PET-MAD-S 1.6 (machine-learned potential) predicts that lithium indium sulfide (LiInS₂) [P3m1] has an arithmetic mean of the Voigt and Reuss shear moduli of 15.55 GPa, a Hill Young's modulus E_H of 40.94 GPa, a C11 of 70.93 GPa, a C12 of 35.35 GPa, a C13 of 19.49 GPa and a C33 of 53.12 GPa.

GFN1-xTB (tight binding) gives ordered In₀.₄Ga₀.₆P [C2] an arithmetic mean of the Voigt and Reuss shear moduli of 35.04 GPa, a Hill Young's modulus E_H of 90.49 GPa, a Voigt-Reuss-Hill Poisson ratio ν_VRH of 0.291, a Vickers hardness H_V from an empirical formula of 5.292 GPa, a polycrystalline P-wave velocity of 5.339 km/s and a v_t (polycrystal) of 2.898 km/s.

PET-OMAD-S (machine-learned potential) gives Ge₄C [C2/m] an arithmetic mean of the Voigt and Reuss shear moduli of 55.49 GPa and a Hill Young's modulus E_H of 138.6 GPa.

DFT (PBEsol) predicts that InNbO4 [I-4m2] has an arithmetic mean of the Voigt and Reuss shear moduli of 37.78 GPa, a Hill Young's modulus E_H of 105.5 GPa, a C11 of 316.2 GPa, a C12 of 112.3 GPa and a C13 of 139.4 GPa.

PET-MAD-S 1.6 (machine-learned potential) gives Cd₃PAs [Cmme] an arithmetic mean of the Voigt and Reuss shear moduli of 19.98 GPa and a Hill Young's modulus E_H of 53.68 GPa.

SevenNet-l3i5 (machine-learned potential) predicts that Ta₂WNbP₄ [P3m1] has an arithmetic mean of the Voigt and Reuss shear moduli of 115.0 GPa, a Hill Young's modulus E_H of 295.6 GPa, a C11 of 308.0 GPa, a C12 of 138.8 GPa, a C13 of 190.8 GPa and a C33 of 482.7 GPa.

DFT (PBE) gives Sb₇As [R3m] an arithmetic mean of the Voigt and Reuss shear moduli of 21.12 GPa, a Hill Young's modulus E_H of 52.58 GPa, a C11 of 85.08 GPa, a C12 of 24.03 GPa, a C13 of 22.12 GPa and a C33 of 34.05 GPa.

SevenNet-0 (machine-learned potential) gives InGa₂AlO₆ [R3] an arithmetic mean of the Voigt and Reuss shear moduli of 72.79 GPa, a Hill Young's modulus E_H of 192.7 GPa, a C11 of 318.2 GPa, a C12 of 155.2 GPa, a C13 of 108.4 GPa and a C33 of 275.1 GPa.

PET-MAD-S 1.6 (machine-learned potential) gives SnGe₂HfO₈ [Cmm2] an arithmetic mean of the Voigt and Reuss shear moduli of 119.4 GPa and a Hill Young's modulus E_H of 304.0 GPa.

r2SCAN meta-GGA predicts that GaBAs2 [P-4m2] has an arithmetic mean of the Voigt and Reuss shear moduli of 73.51 GPa, a Hill Young's modulus E_H of 176.5 GPa, a C11 of 201.9 GPa, a C12 of 26.93 GPa and a C13 of 59.28 GPa.

PET-MAD-S 1.6 (machine-learned potential) gives TaMo [Pm-3m] (on the lattice of WMo) an arithmetic mean of the Voigt and Reuss shear moduli of 83.43 GPa, a Hill Young's modulus E_H of 221.4 GPa, a C11 of 356.8 GPa, a C12 of 141.9 GPa, a C44 of 70.40 GPa and a Voigt-Reuss-Hill Poisson ratio ν_VRH of 0.327.

DFT-LDA gives rock-salt barium monoselenide an arithmetic mean of the Voigt and Reuss shear moduli of 24.31 GPa, a Hill Young's modulus E_H of 61.69 GPa, a C11 of 105.2 GPa, a C12 of 14.18 GPa and a C44 of 15.54 GPa.

PET-OMAD-S (machine-learned potential) predicts that Hf₂CSi [R3̄m] has an arithmetic mean of the Voigt and Reuss shear moduli of 77.45 GPa, a Hill Young's modulus E_H of 199.4 GPa, a C11 of 267.7 GPa, a C12 of 87.60 GPa, a C13 of 111.1 GPa and a C33 of 250.4 GPa.

MACE-MPA-0 (machine-learned potential) gives MnCoF₄ [Cmm2] an arithmetic mean of the Voigt and Reuss shear moduli of 32.89 GPa, a Hill Young's modulus E_H of 87.47 GPa, a Voigt-Reuss-Hill Poisson ratio ν_VRH of 0.330, a polycrystalline P-wave velocity of 5.731 km/s, a v_t (polycrystal) of 2.887 km/s and a Debye temperature Θ_D from the average sound velocity of 406.6 K.

PET-OMat-S (machine-learned potential) predicts that ordered Zr₀.₅Ti₀.₅Si [Pmmm] has an arithmetic mean of the Voigt and Reuss shear moduli of 34.14 GPa, a Hill Young's modulus E_H of 93.16 GPa, a Voigt-Reuss-Hill Poisson ratio ν_VRH of 0.365, a polycrystalline P-wave velocity of 5.707 km/s, a v_t (polycrystal) of 2.635 km/s and a Debye temperature Θ_D from the average sound velocity of 347.2 K.

GFN1-xTB (tight binding) gives wurtzite InAs [P63mc] an arithmetic mean of the Voigt and Reuss shear moduli of 14.66 GPa, a Hill Young's modulus E_H of 40.26 GPa, a C11 of 73.54 GPa, a C12 of 44.44 GPa, a C13 of 37.83 GPa and a C33 of 90.80 GPa. When InAs (F-43m) is measured, the Young's modulus is 74 GPa. When InAs (zincblende, F-43m) is measured, the shear modulus is 31.4 GPa (isotropic polycrystal average).

SevenNet-l3i5+D3(BJ) (machine-learned potential) gives ordered SnBr₀.₅I₁.₅ [P3m1] an arithmetic mean of the Voigt and Reuss shear moduli of 4.91 GPa, a Hill Young's modulus E_H of 13.12 GPa, a C11 of 25.16 GPa, a C12 of 12.99 GPa, a C13 of 8.46 GPa and a C33 of 15.49 GPa.

DFT-LDA predicts that SnPb₃Te₄ [Pm3̄m] (remark: doubtful) has an arithmetic mean of the Voigt and Reuss shear moduli of 31.98 GPa, a Hill Young's modulus E_H of 78.88 GPa, a C11 of 140.4 GPa, a C12 of 3.75 GPa, a C44 of 18.17 GPa and a Voigt-Reuss-Hill Poisson ratio ν_VRH of 0.233.

SevenNet-0 (machine-learned potential) predicts that NiAgCu₂ [P2] has an arithmetic mean of the Voigt and Reuss shear moduli of 32.25 GPa, a Hill Young's modulus E_H of 89.34 GPa, a Voigt-Reuss-Hill Poisson ratio ν_VRH of 0.385, a polycrystalline P-wave velocity of 4.318 km/s, a v_t (polycrystal) of 1.866 km/s and a Debye temperature Θ_D from the average sound velocity of 265.8 K.

DFT (PBE) gives aluminium nitride (AlN) [Fm3̄m] an arithmetic mean of the Voigt and Reuss shear moduli of 215.2 GPa, a Hill Young's modulus E_H of 502.5 GPa, a C11 of 422.6 GPa, a C12 of 166.6 GPa and a C44 of 304.8 GPa. In the lab, AlN (P63mc) shows a shear modulus of 130 GPa (polycrystal, ultrasonic). In the lab, AlN (hexagonal, P63mc) shows a Young's modulus of 350 GPa (ceramic).

r2SCAN meta-GGA gives MnZn [Pm-3m] (remark: not the ground state; doubtful) an arithmetic mean of the Voigt and Reuss shear moduli of 43.35 GPa, a Hill Young's modulus E_H of 112.4 GPa, a C11 of 109.3 GPa, a C12 of 83.50 GPa, a C44 of 91.57 GPa and a Voigt-Reuss-Hill Poisson ratio ν_VRH of 0.297.

DFT (PBEsol) predicts that Ga₂NAs [P4̄m2] has an arithmetic mean of the Voigt and Reuss shear moduli of 39.45 GPa, a Hill Young's modulus E_H of 105.2 GPa, a C11 of 133.2 GPa, a C12 of 104.9 GPa, a C13 of 79.49 GPa and a C33 of 150.0 GPa.

rigid-ion Morse (force field) predicts that LiCo₂AlO₄ [C2/m] has an arithmetic mean of the Voigt and Reuss shear moduli of 97.83 GPa, a Hill Young's modulus E_H of 249.8 GPa, a Voigt-Reuss-Hill Poisson ratio ν_VRH of 0.277, a polycrystalline P-wave velocity of 7.810 km/s, a v_t (polycrystal) of 4.341 km/s and a Debye temperature Θ_D from the average sound velocity of 701.8 K.

PET-OMAD-S (machine-learned potential) predicts that CaSnGe₂ [P4/mmm] has an arithmetic mean of the Voigt and Reuss shear moduli of 23.29 GPa, a Hill Young's modulus E_H of 61.43 GPa, a C11 of 76.28 GPa, a C12 of 45.84 GPa, a C13 of 44.26 GPa and a C33 of 88.51 GPa.